Computed values

Crystal & Symmetry & Case & Method & Remark & Highest phonon wavenumber at q = 0 (without LO–TO splitting) [cm-1] & experimental value \\
\hline
trigonal Co$_3$Pt$_2$ & P-3m1, #164 & - & EAM (force field) & without LO-TO splitting & 315 & - \\
orthorhombic carbon dioxide & Pbcn, #60 & at 4 GPa & SevenNet-0+D3(BJ) (machine-learned potential) & without LO-TO splitting & 2430 & CO2 (alpha-CO2 (cubic), Pa-3): highest zone-centre phonon 2344 cm⁻¹ (film, 65 K, infrared transmission spectroscopy) \\
cubic Si$_3$As$_4$ & P-43m, #215 & -1.5% uniaxial strain along [111] & PET-MAD-S 1.6 (machine-learned potential) & without LO-TO splitting & 439 & - \\
cubic TaRuFeIn & F-43m, #216 & - & DFT (PBEsol) & without LO-TO splitting & 243 & - \\
Pt3CuSn6 & R-3m & - & PET-OMat-S (machine-learned potential) & without LO-TO splitting & 209 & - \\
monoclinic Co$_5$Te$_8$ & C2/m, #12 & - & PET-OMat-S (machine-learned potential) & without LO-TO splitting & 229 & - \\
trigonal Mo$_3$MnAl$_2$C$_2$ & P3m1, #156 & - & PET-OMat-S (machine-learned potential) & without LO-TO splitting & 620 & - \\
trigonal MgZnMo$_2$P$_4$ & P-3m1, #164 & - & MACE-MPA-0 (machine-learned potential) & without LO-TO splitting & 285 & - \\
Y2NBi & P4/nmm & - & PET-MAD-S 1.6 (machine-learned potential) & without LO-TO splitting & 502 & - \\
tetragonal ZrGaAl$_2$ & P4/mmm, #123 & - & MACE-MPA-0 (machine-learned potential) & without LO-TO splitting & 305 & - \\
orthorhombic HgZn$_4$S$_3$Se$_2$ & Imm2, #44 & - & PET-OMat-S (machine-learned potential) & without LO-TO splitting & 297 & - \\
tetragonal MgZrCu & P4/nmm, #129 & - & PET-OMat-S (machine-learned potential) & without LO-TO splitting & 245 & - \\
FeSn4 & P4/mcc & - & r2SCAN meta-GGA & doubtful; without LO-TO splitting & 243 & - \\
orthorhombic MgLaYO$_4$ & Aem2, #39 & - & MACE-MPA-0 (machine-learned potential) & without LO-TO splitting & 636 & - \\
Ti3Ni5 & Cmmm & - & MACE-MPA-0 (machine-learned potential) & doubtful: it relaxed to a cell whose proportions differ from the given one's by over 8%; without LO-TO splitting & 270 & - \\
rhombohedral CsCdAs$_3$O$_6$ & R3, #146 & - & DFT (PBEsol) & without LO-TO splitting & 811 & - \\